Computed values

## ZrIr2Zn [Fm-3m], on the lattice of ZrCu2Zn
DFT (r2SCAN) results
DOS near E_F (about ±0.2 eV): 0.086 states/eV per atom
direction-averaged ρλ: 76.90 10⁻¹⁶ Ω m²

## YInGa2N4 [P3m1]
DFT (PBEsol) results
θ_D from elastic constants: 360.3 K

## HfSnPt2Se8 [P2/m]
rVV10 results
Voigt–Reuss–Hill shear modulus: 20.48 GPa
VRH Young's modulus: 52.40 GPa
Poisson's ratio (Voigt–Reuss–Hill average): 0.279

## BeZn4SeTe4 [Imm2], +1.5% biaxial strain in the (100) plane
DFT (r2SCAN) results
static dielectric constant: 10.3

## BaPt2Au4 [I4/mmm]
DFT (PBEsol) results
lowest zone-centre optic mode frequency (negative when imaginary): 45.75 cm^-1
phonon-limited basal-plane resistivity at 300 K: 16.42 μΩ cm
phonon-limited electrical resistivity ρ_c at 300 K: 45.69 μΩ cm
electron-phonon coupling constant λ: 0.273
electron mean free path at 300 K: 10.51 nm

## InAl4P2Sb3 [Cm]
DFT (LDA) results
remark: doubtful: it includes the strain energy of another functional's geometry
E_form: -0.26 eV atom⁻¹

## Si3CN4 [Pm]
DFT (r2SCAN) results
E_form: -0.47 eV atom⁻¹

## PdCu [R-3m]
PET-OMAD-S (machine-learned potential) results
average volume per atom: 13.1 Å³/atom
measured: PdCu (Pm-3m): volume = 13.34 Å³/atom (diffraction)

## ordered Ga0.5In0.5S [R3m]
DFT (PBEsol) results
average volume per atom: 19.9 Å³/atom

## NbMoSe3Te [P3m1], -2% biaxial strain in the (0001) plane
HSE06+D3(BJ) results
average volume per atom: 19.8 Å³/atom

## BN [Fmm2]
hybrid DFT (HSE06) results
theoretical band gap: 4.68 eV
measured: BN (hexagonal, P63/mmc): band gap = 5.9 eV

## ordered In0.5Al0.5P [P-4m2], +3% biaxial strain in the (001) plane, other dimensions held
AM05 results
E(ε) − E(0): 19.81 meV per atom
average in-plane stress (σ_xx + σ_yy)/2 (tensile > 0): 4.431 GPa

## 4H-SnS2 [P63mc], +2.25% shear strain between [1-100] and [11-20]
optB88-vdW results
lowest zone-centre optic mode frequency (negative when imaginary): 30.84 cm^-1

## SrMgAu2In2 [P-3m1]
optPBE-vdW results
DOS near E_F (about ±0.2 eV): 0.419 states/eV per atom

## Ag4IrCu [I422], on the lattice of Mg4IrCu
DFT (r2SCAN) results
⟨d_NN⟩: 2.715 angstrom
mean distance d_avg of the 15 nearest atoms from the Ag site: 3.134 angstrom

## Pd5Ag3 [Cmmm]
DFT (PBEsol) results
average volume per atom: 15.3 Å³/atom